Task: estimate the DFT-PBEsol result for Li2YBiTe4 (lithium yttrium bismuth telluride) (space group P2/m, No. 10).
Answer: volume per atom 28.1 Å3/atom

Q: What does DFT-r2SCAN give for the Nb-Mo compound Nb4Mo (space group I4/m, No. 87) (ε_biax = +0.5% in the (001) plane)?
A: The volume per atom is 17.6 Å3/atom.

Task: estimate the DFT-PBEsol result for RbNaPdC2 (space group P3m1).
Answer: volume per atom 22.7 Å3/atom

Q: What does rVV10 give for PdPtSn2S8 (palladium platinum tin sulfide) (space group P-1, No. 2) (ε_biax = +1.2% in the (100) plane)?
A: The volume per atom is 21.7 Å3/atom.

Task: estimate the OFR2 result for MAX-phase Zr2InN.
Answer: volume per atom 17.2 Å3/atom

Q: What does PET-OMat-S (machine-learned potential) give for ordered Ba0.5Sr0.5Te (space group P4/mmm, No. 123) (under uniaxial strain of -1% in the [001] direction)?
A: The volume per atom is 41.2 Å3/atom.

Task: estimate the DFT-r2SCAN result for ScNiZn4 (space group P-6m2).
Answer: volume per atom 14.8 Å3/atom

Task: estimate the MS-PBEl result for A15 V3Si (space group Pm-3n, No. 223) (under uniaxial strain of -3% in the [110] direction).
Answer: volume per atom 12.8 Å3/atom
When unstrained V3Si (Pm-3n) is measured, the volume is 13.30 Å³/atom (diffraction).

Task: estimate the r2SCAN+rVV10 result for the Ta-Nb-Ni compound TaNbNi (space group Fmmm, No. 69).
Answer: volume per atom 15.4 Å3/atom

Task: estimate the DFT-HSE06 result for Fr2WOCl5 (space group I4mm) (at 8 GPa).
Answer: volume per atom 23.7 Å3/atom

Q: What does DFT-PBEsol give for the Na-Ni-Pd compound Na2NiPd2 (space group C2/m, No. 12)?
A: The volume per atom is 19.1 Å3/atom.

Task: estimate the MACE-MPA-0 (machine-learned potential) result for CaMn2P2 (space group I4/mmm).
Answer: volume per atom 14.8 Å3/atom

Task: estimate the DFT-r2SCAN result for the Au-In-Ag compound AuInAg2 (space group P4/mmm, No. 123).
Answer: volume per atom 18.8 Å3/atom

Q: What does DFT-PBEsol give for Ga2At3 (space group I41/amd, No. 141)?
A: The volume per atom is 34.8 Å3/atom.

Task: estimate the mBEEF result for CsTl2NbTe4 (cesium thallium niobium telluride) (space group I-42m, No. 121).
Answer: volume per atom 42.9 Å3/atom

Task: estimate the DFT-PBEsol result for K2YO6I (space group Fm-3m, No. 225) (ε_biax = +1% in the (001) plane).
Answer: volume per atom 14.1 Å3/atom